Computed values

Sn2As2Te5 in P-3m1, #164, ordered P-3m1 structure with 29% unlike-atom pairs
functional: r2SCAN+rVV10
calculated energy band gap: 0.18 eV

WTaCo8Al2 in P3m1
functional: PBEsol+DMFT
highest long-lived on-site d-electron moment in the paramagnetic (PM) phase: 0.402 μ_B
largest instantaneous d-shell magnetic moment: 1.479 μ_B
quasiparticle mass enhancement: 1.480

AuNaRb2H6 in I4/mmm, #139
functional: hybrid DFT (HSE06)
calculated energy band gap: 2.82 eV

Fe9PdPt2 in P4/mmm, #123, uniaxial strain ∥ [001]: -1.5%
functional: DFT (r2SCAN)
calculated energy band gap: 0.00 eV

CrSi2 in Fddd, #70
functional: hybrid DFT (HSE06)
volume: 11.4 Å³/atom
measured: CrSi2 (P6422): volume 12.02 Å³/atom (diffraction)

Sn2AuPt9 in P4/mmm, #123, (001) biaxial strain, ε_∥ = +3%, ε_⊥ = 0
functional: r2SCAN+rVV10+SOC
calculated energy band gap: 0.00 eV

C16H11ClO in P1, #1, (001) biaxial strain, ε_∥ = +1%, ε_⊥ = 0
functional: HSE06+D3(BJ)
calculated lowest direct bandgap: 3.083 eV
hole conductivity effective mass (directional harmonic mean): 2.775 m_e

CrBiF6 in R-3, #148
functional: PBEsol+SOC
maximum local spin moment: 2.790 μ_B
maximum on-site orbital magnetic moment (absolute value): 0.063 μ_B

ZrIr2Au in P4/mmm, +2% uniaxial strain along [001], other dimensions held
functional: DFT (r2SCAN)
remark: doubtful
strain energy per atom: 7.238 meV/atom

tetragonal scheelite BiVO4 in I41/a
functional: SCAN
volume: 12.7 Å³/atom
measured: BiVO4 (Pbcn): volume 13.51 Å³/atom (diffraction)

GaAu2PdSc4 in R-3m, #166
functional: DFT-PBEsol
volume: 18.4 Å³/atom

Pd4W in I4/m, #87, constrained to the WNi4 lattice
functional: hybrid DFT (HSE06)
near-Fermi-level density of states (DOS, window half-width ≈ 0.2 eV): 0.470 states/eV per atom

NaSnBi in P63mc
functional: DFT-PBEsol
enthalpy of formation: -0.17 eV/atom

GeWSSe3 in Pm, #6
functional: MS-B86bl
remark: doubtful: it includes the strain energy of another functional's geometry
enthalpy of formation: -0.17 eV/atom

ZnCoTi2 in P4/mmm, #123
functional: DFT (LDA)
near-Fermi-level density of states (DOS, window half-width ≈ 0.2 eV): 0.947 states/eV per atom
⟨v_F⟩: 2.521 10⁵ m/s

MnTe2 in Fd-3m, #227
functional: PBEsol+DMFT
highest long-lived on-site d-electron moment in the paramagnetic (PM) phase: 3.279 μ_B
largest instantaneous d-shell magnetic moment: 3.482 μ_B